First-principles data

Calculations on ZnSiS3 (space group Cc) with DFT-PBEsol yield a bulk modulus B of 36 GPa.
Calculations on the (110) surface of Nb3Mo4 (space group C2/m) (8.7 Å film) with PET-MAD-S 1.6 (machine-learned potential) yield a surface formation energy of 2.77 J m-2.
Calculations on the (11-20) surface of In3Al2P5 (space group R3m) (6.1 Å film) with DFT-PBEsol yield an E<sub>vac</sub> − E<sub>CBM</sub> of 4.77 eV.
With PET-OMat-S+D3(BJ) (machine-learned potential), we obtain for BiSb<sub>3</sub>Se<sub>2</sub>Te<sub>4</sub> (space group Cm, no. 8) a lowest zone-center optical phonon frequency (negative if imaginary) of 42.18 cm-1.
With DFT-PBEsol, we obtain for the ordered Cd<sub>0.5</sub>Zn<sub>0.5</sub>Te (110) surface (space group I-42d, no. 122) (t<sub>film</sub> = 8.9 Å) an ionization potential of 5.25 eV.
With DFT-PBE, we obtain for C<sub>i</sub><sup>×</sup> in Ta<sub>2</sub>NbC<sub>3</sub> (space group I4/mmm, no. 139) (periodic cell with 30 atoms) a D(E) averaged from about 0.4 eV below to about 0.4 eV above E<sub>F</sub> of 0.335 states/eV per atom.
With DFT-PBEsol, we obtain for As<sub>Ge</sub> (next to 1 Ge and 3 Sn) in ordered Sn<sub>0.25</sub>Ge<sub>0.75</sub> (space group R3m, no. 160) (site fraction 1/21) (remark: doubtful) a D(E) averaged from about 0.4 eV below to about 0.4 eV above E<sub>F</sub> of 0.125 states/eV per atom.
Calculations on ordered Cd<sub>0.25</sub>Hg<sub>0.75</sub>I<sub>2</sub> (space group Pmm2, no. 25) with PBE+D3(BJ) yield an a-axis lattice constant of 4.410 Å, a b lattice parameter of 8.816 Å, a c-axis lattice parameter of 12.41 Å, a calculated density of 5.950 g/cc, an average nearest-neighbor distance of 2.830 Å and an I–neighbour distance averaged over the 2 closest atoms of 2.832 Å.
Calculations on the CoFe (001) surface (space group Imma, no. 74) (t<sub>film</sub> = 12.1 Å) with DFT-PBE yield a calculated energy band gap of 0.00 eV. When bulk CoFe (phase not stated) is measured, the band gap is 0 eV (metallic, no gap).
With PBE0@PBE, we obtain for V<sub>Sb</sub><sup>×</sup> in rosiaite-type strontium metaantimonate (periodic cell with 27 atoms) (remark: doubtful) a calculated largest E<sub>g</sub> near the Fermi energy of 2.336 eV. As measured, undoped SrSb2O6 (P-31m) has a band gap of 5.0 eV (powder, optical).
With DFT-PBEsol, we obtain for the chalcopyrite copper aluminum diselenide (110) surface (space group I-42d, no. 122) (t<sub>film</sub> = 3.9 Å) a surface formation energy of 0.39 J m-2.
Calculations on ZrSiGe<sub>2</sub>O<sub>8</sub> (space group P2/m, no. 10) with rigid-ion Morse (force field) yield an enthalpy of mixing ΔH<sub>mix</sub> from the P2/m end members ZrGe<sub>3</sub>O<sub>8</sub> and ZrSi<sub>3</sub>O<sub>8</sub> of 7.072 meV atom⁻¹.
Calculations on the (100) surface of titanium monosilicide (TiSi) (space group Cmmm, no. 65) (t<sub>film</sub> = 5.4 Å) with DFT-PBEsol yield a vacuum work function of 3.95 eV.
With EAM (force field), we obtain for Al3Ag (space group Pm-3m) a volume of 16.7 Å^3/atom.
With DFT (r2SCAN), we obtain for Zn₃SSeTe (space group P3m1) an a-axis lattice constant of 4.050 Å and a c-axis lattice parameter of 19.87 Å.
Calculations on V<sub>2</sub>MnFe (space group P4/mmm, no. 123) with DFT-PBE yield a magnetization M of 0.15 μB/atom.
With HSE06@PBE, we obtain for the ordered Na<sub>0.75</sub>Li<sub>0.25</sub>S (11-20) surface (space group P-6m2, no. 187) (t<sub>film</sub> = 8.6 Å) a calculated energy band gap of 2.38 eV.
Calculations on Cu<sub>As</sub><sup>×</sup> in EuCuAs (space group P6<sub>3</sub>/mmc, no. 194) (periodic cell with 24 atoms) with DFT (LDA) (remark: doubtful) yield a D(E) averaged from about 0.4 eV below to about 0.4 eV above E<sub>F</sub> of 1.363 states/eV per atom and a spin polarization near E<sub>F</sub> of 72.89 %.
With DFT (LDA), we obtain for Ta<sub>W</sub> in ordered W<sub>0.5</sub>Mo<sub>0.5</sub>O<sub>3</sub> (space group Pc, no. 7) (site fraction 1/4) (remark: doubtful) a total spin moment m<sub>s</sub> of the cell of 0.410 μ_B and a max. atomic spin moment m<sub>s</sub> of 0.040 μ_B.
Calculations on a 2D sheet of In<sub>2</sub>GaAlSe<sub>6</sub> (space group Cm, no. 8) (thickness 1 layer) with PBE+D3(BJ) yield an ionization potential of 5.40 eV.
Calculations on the (010) surface of diaspore (HAlO2) (space group Pnma) (5.7 Å film) with HSE06@PBE yield an ionization potential of 8.55 eV.
Calculations on the (110) surface of PbSn4Te5 (space group I4/mmm) (6.4 Å film) with DFT-PBE yield an ionization potential of 4.05 eV.
With PET-OMat-S+D3(BJ) (machine-learned potential), we obtain for MnBi2Te4 (space group R-3m) (remark: not the ground state) a volume of 30.6 Å^3/atom. When MnBi2Te4 (R-3m) is measured, the volume is 31.69 Å³/atom (diffraction).
With DFT-PBEsol, we obtain for the (11-20) surface of ZrNbCN (space group P3m1) (6.2 Å film) an average nearest-neighbor distance of 2.102 Å, a geometric slab thickness excluding atomic radii of 4.756 Å and a shortest interatomic distance d<sub>min</sub> of 2.029 Å.